First-principles data

At the PBEsol level, the (11-20) facet of CuPt-ordered In0.5Ga0.5As in R3m, No. 160 (6.2 Å thick) shows a valence band maximum below the vacuum level of 4.98 eV. At the r2SCAN level, the (11-20) facet of AlGaScN3 in P3m1, No. 156 (6.4 Å thick) shows a valence band maximum below the vacuum level of 4.77 eV. At the PBEsol level, the (100) facet of ZnCd2S3 in C2, No. 5 (6.0 Å thick) shows a valence band maximum below the vacuum level of 5.95 eV. At the HSE06 level, a sheet of SnSb2Te4 in R-3m (2 layers) shows a valence band maximum below the vacuum level of 4.86 eV. According to PBE+D3(BJ), a two-dimensional (2D) nanosheet of InTe (indium(II) telluride) in R3m, No. 160 (3L) (remark: doubtful) has a valence band maximum below the vacuum level of 4.79 eV. According to PW91, the (11-20) facet of Ga2NAs in P3m1, No. 156 (3.6 Å thick) has a valence band maximum below the vacuum level of 5.23 eV. According to PBE0, the (11-20) facet of AlInMgO4 in R3m, No. 160 (8.3 Å thick) has a valence band maximum below the vacuum level of 7.07 eV. At the r2SCAN+D3(BJ) level, the (010) facet of Sn3PbO8 in Cmmm, No. 65 (10.3 Å thick) shows a valence band maximum below the vacuum level of 7.49 eV. At the PBEsol level, the (010) surface of Al3InN4 in Cm (6.4 Å film) shows a valence band maximum below the vacuum level of 5.65 eV. At the vdW-DF2 level, the (100) surface of matlockite-type SrFCl in P4/nmm (10.4 Å film) shows a valence band maximum below the vacuum level of 6.66 eV. According to PBE+D4, the (111) facet of cubic dirubidium sulfide (4.5 Å thick) has a valence band maximum below the vacuum level of 2.82 eV. At the PBEsol level, the (010) facet of ordered Cd0.75Zn0.25S0.25Se0.75 in Cm, No. 8 (10.4 Å thick) shows a valence band maximum below the vacuum level of 5.78 eV. At the PBEsol level, the (100) facet of YScO3 in C2/m, No. 12 (5.8 Å thick) shows a valence band maximum below the vacuum level of 5.73 eV. At the HSE06@PBE level, the (11-20) facet of ordered Mg0.5Zn0.5O in P3m1, No. 156 (9.8 Å thick) shows a valence band maximum below the vacuum level of 7.24 eV. At the PBEsol level, the (10-10) facet of hexagonal GaInO3 in P63/mmc, No. 194 (11.4 Å thick) shows a valence band maximum below the vacuum level of 6.00 eV. When WS2 (R3m) is measured, the ionisation energy is 5.74 eV (film, 1 layer). According to HSE06@PBE, a two-dimensional (2D) nanosheet of 3R-tungsten(IV) sulfide (4L) (remark: doubtful) has a valence band maximum below the vacuum level of 5.10 eV. At the PBE level, the (11-20) facet of ordered In0.5Al0.5As0.5Sb0.5 in R3m, No. 160 (6.5 Å thick) shows a valence band maximum below the vacuum level of 4.91 eV. At the r2SCAN+D3(BJ) level, the (001) facet of rock-salt scandium(III) nitride (6.8 Å thick) shows a valence band maximum below the vacuum level of 3.60 eV. According to LDA, a two-dimensional (2D) nanosheet of 1T-hafnium(IV) selenide (3L) has a valence band maximum below the vacuum level of 5.53 eV. According to LDA, the (11-20) surface of In2GaP2As in P3m1 (6.2 Å film) has a valence band maximum below the vacuum level of 5.30 eV. At the PBE0@PBE level, the (11-20) facet of ordered Cd0.5Zn0.5Te in P3m1, No. 156 (8.8 Å thick) shows a valence band maximum below the vacuum level of 6.24 eV. At the PBE level, a (010) slab of ZrO2 (zirconium(IV) oxide) (around 10 angstroms thick, outermost oxygen swapped out for sulfur) shows a valence band maximum below the vacuum level of 6.94 eV. At the LDA level, the (11-20) facet of AlScIn2As4 in P3m1, No. 156 (6.3 Å thick) shows a valence band maximum below the vacuum level of 5.08 eV. At the r2SCAN level, Cr_{W} in a sheet of ordered Mo0.5W0.5Se2 (25% Cr doping) (remark: doubtful) shows a valence band maximum below the vacuum level of 5.40 eV. Experimentally, AlAs (F-43m) has an ionisation energy of 6 eV. According to PBEsol, the (11-20) facet of wurtzite aluminium arsenide (4.0 Å thick) has a valence band maximum below the vacuum level of 5.74 eV. At the r2SCAN level, the (10-10) facet of LiCaAs in P-62m, No. 189 (6.2 Å thick) shows a valence band maximum below the vacuum level of 3.18 eV. As measured, InSb (F-43m) has an ionisation energy of 4.8 eV (photoemission threshold). According to PBEsol+D3(BJ), the (10-10) facet of wurtzite indium monoantimonide in P63mc, No. 186 (4.0 Å thick) has a valence band maximum below the vacuum level of 4.83 eV. According to HSE06, the (010) facet of SnHfO4 in Cmmm, No. 65 (6.9 Å thick) has a valence band maximum below the vacuum level of 8.77 eV. At the PBE+D3(BJ) level, the (11-20) surface of RbKCl2 in R-3m (4.5 Å film) shows a valence band maximum below the vacuum level of 5.96 eV. According to PBE, the (110) surface of rock-salt YN in Fm-3m (10.3 Å film) has a valence band maximum below the vacuum level of 2.88 eV. At the WC level, a (11-20) slab of KBiS2 (potassium bismuth disulfide) (approximately 10 Å thick) shows a valence band maximum below the vacuum level of 4.22 eV. According to LDA, the (001) facet of α-germanium (8.5 Å slab, dangling bonds saturated with H) has a valence band maximum below the vacuum level of 4.83 eV.